DFT results

1. Ca$_3$AgAl$_3$Sn$_2$ (space group P$\bar{6}$2m, No. 189): DFT (PBEsol) volume 22.8 Å³ per atom
2. Hg4Se3S (space group P-43m): Stillinger-Weber (force field) volume 27.4 Å³ per atom
3. Ca2PCl (space group R-3m): PET-OMAD-S (machine-learned potential) volume 24.5 Å³ per atom
4. Cu$_2$HgSiSe$_4$ (space group I$\bar{4}$2m, No. 121): DFT-LDA volume 21.5 Å³ per atom
5. WPtGe (space group P4/nmm): DFT (PBEsol) volume 15.9 Å³ per atom
6. CeCuOS (space group P4/nmm, No. 129): HSE06 hybrid DFT volume 16.6 Å³ per atom; vs observed: volume = 16.06 Å³/atom (diffraction)
7. In2AlGaSe4 (space group P1): SevenNet-l3i5 (machine-learned potential) volume 28.1 Å³ per atom
8. Ba$_2$CuO$_3$ (space group Immm, No. 71), +1% uniaxial strain parallel to [001]: HSE03 volume 17.1 Å³ per atom
9. Li$_2$MgZnH$_6$ (space group R3, No. 146), P = 3 GPa: DFT (PBEsol) volume 8.2 Å³ per atom
10. Ba2CaO3 (space group Immm): BEEF-vdW volume 19.4 Å³ per atom
11. MgHgTe$_2$ (space group P$\bar{4}$m2, No. 115): PET-OMAD-S (machine-learned potential) volume 33.9 Å³ per atom
12. GaAlInB$_2$N$_5$ (space group Cm, No. 8): DFT (PBEsol) volume 9.4 Å³ per atom